skutterudite CoAs3 (Im-3) by vdW-DF-cx (remark: without LO-TO splitting) -> highest Γ-point phonon frequency 322 cm⁻¹
chromium hexacarbonyl (Pnma) by revTPSS (remark: it relaxed far from the starting structure) -> atomic volume 23 A^3/atom [measured: volume 14.88 Å³/atom (11 K, diffraction)]